We ran DFT-PBEsol on a (100)-oriented ordered Ca0.5Sr0.5O2 surface (space group I422, tetragonal) (9.7 Å slab) and found that its ionization energy is 3.78 eV.
When a (110)-oriented surface of lithium zinc germanide (Li2ZnGe) (space group F-43m, cubic) (6.5 Å slab) is calculated with DFT (LDA), the surface energy is 1.05 J/m2.
When bulk MgO (Fm-3m) is measured, the band gap is 7.8 eV (direct). When a (110)-oriented surface of MgO (magnesium oxide) (space group Fm-3m, cubic) (13.4 Å slab) is calculated with DFT-PBE, the computed band gap is 2.18 eV.
When Ca3CdN2I2 (space group Cmm2) is calculated with PET-OMat-S (machine-learned potential), the shear modulus (Hill average) is 7.03 GPa, the Young's modulus (Hill average) is 19.60 GPa and the highest zone-centre vibration of the computed cell is 491.3 cm⁻¹.
When a (010)-oriented ordered Zr0.5Ti0.5S2 surface (space group P2_1/m, monoclinic) (3.7 Å slab) is calculated with DFT-PBE, the electron affinity is 5.04 eV.
We ran DFT-PBE on a film, in (0001) orientation, of MgSnO3 (magnesium metastannate) (~10 Å thick) and found that its computed smallest direct gap is 2.981 eV.
As measured, NbP (I41md) has a = 3.331, c = 11.365 Å and a density of 6.504 g/cm³ (X-ray). We ran DFT-r2SCAN on NbP (space group I41md) and found that its lattice constant a is 3.336 Å, its lattice constant c is 11.45 Å, its density is 6.457 g/cm³, its mean distance to the nearest neighbour is 2.539 Å and its mean distance from Nb to its 6 nearest neighbours is 2.541 Å.
We ran DFT (LDA) on a (11-20)-oriented surface of millerite (nickel(II) sulfide) (18.8 Å slab) and found that its work function is 5.22 eV.
When phosphorus on the selenium site (P_Se) (site 2 of 3) in InGa3TeSe3 (space group P3m1, trigonal) (1-in-12 replacement) is calculated with PBE+D3(BJ), the substitution energy is 1.68 eV.
Experimentally, Mo3Se4 (R-3) has a volume of 21.06 Å³/atom (diffraction). When molybdenum selenide (Mo3Se4) (space group R-3m, rhombohedral) is calculated with PBE+D3(BJ), the volume is 17.6 Å³/atom.
In experiments on MnGe (P213), the saturation moment per atom is 1 μB (cubic B20 (FeSi type), ceramic, high-field magnetisation). We ran DFT-PBE on B20-type manganese monogermanide and found that its net moment is 1.00 μB/atom.
When Pb substituting for In in Sc3InGa2N6 (space group Cm) (1 in 4) is calculated with DFT-PBEsol, the lattice constant a is 16.20 Å, the lattice constant b is 3.158 Å, the lattice constant c is 5.444 Å, the mean distance from the doped site to its 6 nearest neighbours is 2.374 Å and the change in volume per atom is 1.294 %.
Measurements on bulk AlFe (Pm-3m) find a band gap of 0 eV (metallic, no gap). When a (110)-oriented B2 AlFe surface (8.0 Å slab) is calculated with DFT-PBE, the computed band gap is 0.00 eV.
We ran PET-MAD-S 1.6 (machine-learned potential) on intermetallic Nb5VSn2 (space group P-4m2, tetragonal) and found that its volume is 18.1 Å³/atom.
We ran DFT-PBEsol on silver on the zinc site (Ag_Zn) (site 1 of 2) in zinc hafnium tin oxide (Zn2HfSnO6) (space group R3, rhombohedral) (25% Ag doping) and found that its net spin moment of the cell is 1 μB and its largest spin moment on one atom is 0.360 μB.
When a neutral native aluminum interstitial (Al_i) in gallium aluminum phosphide (Ga2AlP3) (space group P3m1, trigonal) (simulation box of 24 atoms) is calculated with WC, the computed widest gap near the Fermi level is 0.530 eV and the computed gap between filled and empty levels is 0.000 eV.
When In0.5Al0.5N (alloy, wurtzite, P63mc) is measured, the optical gap is 2.56 eV (film, sputtered on sapphire, degenerate n-type 10^20-10^21 cm-3, Burstein-Moss shifted). When ordered In0.5Al0.5N (space group Cm, monoclinic) is calculated with HSE06@PBE, the computed band gap is 2.17 eV.
We ran DFT-PBEsol on a neutral tellurium-on-manganese antisite defect (Te_Mn) (next to 6 Te) in Mn3SeTe2 (space group P-3m1, trigonal) (simulation box of 24 atoms) and found that its mean outward shift of the defect site's first shell of neighbours is 0.262 Å and its largest shift of a host atom is 0.265 Å.
When a (001)-oriented rock-salt scandium monoselenide surface (16.2 Å slab) is calculated with DFT-r2SCAN, the density of states within about 0.2 eV of the Fermi level is 0.608 states/eV per atom.
We ran rSCAN on the neutral germanium vacancy (V_Ge) in ordered Si0.5Ge0.5O2 (space group Cmmm, orthorhombic) (-2.25% biaxial strain in the (001) plane ({001} in the parent tetragonal cell), 24-atom supercell, referenced to the pure elements) (remark: doubtful: it includes the strain energy of another functional's geometry) and found that its defect formation energy is 11.95 eV.
As measured, bulk HfSiO4 (amorphous) has a band gap of 6.0 eV. When the (010) surface of HfSiO4 (space group Cmmm) (9.8 Å film) is calculated with HSE06@PBE, the computed band gap is 3.06 eV.
As measured, Al (fcc, Fm-3m) has a mean surface energy of 1.169 J/m² (polycrystal, ultrasonic measurement). When a (001)-oriented surface of Al (aluminum) (space group Fm-3m, cubic) (12.1 Å slab) is calculated with DFT-PBE, the surface energy is 0.95 J/m2.
We ran DFT-PBEsol on a (11-20)-oriented NbSiC2 surface (space group P6_3mc, hexagonal) (6.4 Å slab) and found that its surface energy is 1.65 J/m2.
We ran DFT-PBEsol on hafnium titanium copper germanide (HfTiCu2Ge2) (space group I4mm, tetragonal) and found that its volume is 14.9 Å³/atom.